Calculated properties

Crystal	Symmetry	System	Functional	Remark	Result	expt.
In2GaAl3As6	P3m1	-	GFN1-xTB (tight binding)	-	volume 23.4 Å^3/atom	-
omega-Zr	P6/mmm	-	DFT-PBEsol	-	lowest zone-center optical phonon frequency (negative if imaginary) 67.63 cm⁻¹	-
SrFI	P4/nmm	-	DFT-PBEsol	-	volume 26.1 Å^3/atom	-
LiTaS3	R3c	-	vdW-DF-cx	-	E_f -1.24 eV per atom	-
trigonal Cl3 Cr1	#153	-	rVV10	doubtful: the cell's symmetry or starting geometry may have kept it from a lower structure	volume 24.1 Å^3/atom	volume = 22.60 Å³/atom (diffraction)
tetragonal Ni1 O6 Pb2 W1	#87	-	MACE-MPA-0 (machine-learned potential)	-	volume 13.1 Å^3/atom	-
orthorhombic Al2 As3 B4 N3	#38	-	rev-vdW-DF2	-	m_h* (harmonic average over directions) 0.540 m_0	-
trigonal C1 N5 V5 Zr1	#156	under biaxial strain of +1% in the (0001) plane	DFT-r2SCAN	-	perpendicular strain ε_⊥ along the (0001) normal -0.435 %	-